{"compound": "SrIr6SiAs3", "space_group": "P-6m2", "system": "v(Ir)^{0} defect (10-fold site), 33 atoms per supercell", "method": "DFT (r2SCAN)", "density of states N(E) averaged over approximately EF ± 0.4 eV [states/eV per atom]": 0.379}
{"compound": "HfAsO4F", "space_group": "C2/m", "system": "Se substituting for O (site 1 of 3), 1 in 16", "method": "DFT (PBEsol)", "energy of substitution [eV]": 3.3}
{"compound": "tungsten titanium oxide WTiO4", "space_group": "P2_12_12", "system": "(100) surface plane, 9.3 Å thick", "method": "DFT (r2SCAN)", "electron affinity [eV]": 5.1}
{"compound": "AgCu5 intermetallic", "space_group": "P4/mmm", "method": "DFT (LDA)", "density of states N(E) averaged over approximately EF ± 0.2 eV [states/eV per atom]": 0.288}
{"compound": "chalcopyrite MgSiAs2", "space_group": "I-42d", "system": "Lu substituting for Mg, 1 in 16", "method": "r2SCAN+D3(BJ)", "calculated width of the largest electronic gap close to EF [eV]": 1.503, "calculated E_gap (HOMO-LUMO) [eV]": 0.000, "measured": "undoped MgSiAs2 (I-42d): band gap 1.83 eV"}
{"compound": "Pd2Au7 intermetallic", "space_group": "P-31m", "system": "In(Au) defect (next to 6 Au and 6 Pd), 1 of 21 replaced", "method": "HISS", "remark": "doubtful", "density of states N(E) averaged over approximately EF ± 0.4 eV [states/eV per atom]": 0.226}
{"compound": "FeNi7 intermetallic", "space_group": "I4/mmm", "method": "DFT (PBEsol)", "unit cell dimension a [Å]": 3.478, "c [Å]": 13.87}
{"compound": "tantalum sulfide TaS2", "system": "As(S) defect in a sheet, 12.5% As-doped", "method": "DFT (r2SCAN)", "remark": "doubtful: the cells may differ in a second way, such as a distortion that only some of them made, so their differences needn't come from the stated change", "WF [eV]": 6.0}
{"compound": "La2Ir4AlSn3 intermetallic", "space_group": "P-4m2", "method": "vdW-DF-C09", "density of states N(E) averaged over approximately EF ± 0.4 eV [states/eV per atom]": 0.624}
{"compound": "CaLaZn intermetallic", "space_group": "I4mm", "system": "(100) surface plane, 7.2 Å thick", "method": "WC", "WF [eV]": 1.9}
{"compound": "SnGeSi14", "space_group": "I-4m2", "system": "v(Si)^{0} defect (next to 1 Ge and 3 Si), 32 atoms per supercell", "method": "DFT (PBEsol)", "avg. 1NN radial relaxation around the defect (+ outward, − inward) [Å]": -0.113, "maximum host-atom displacement [Å]": 0.317}
{"compound": "strontium rhodium silver antimonide Sr2Rh3AgSb4", "space_group": "P-4m2", "system": "Rh(Sb)^{0} defect (site 2 of 3), 30-atom cell, μi = μi(pure element)", "method": "hybrid DFT (HSE06)", "remark": "doubtful: it includes the strain energy of another functional's geometry", "formation enthalpy [eV]": 1.7}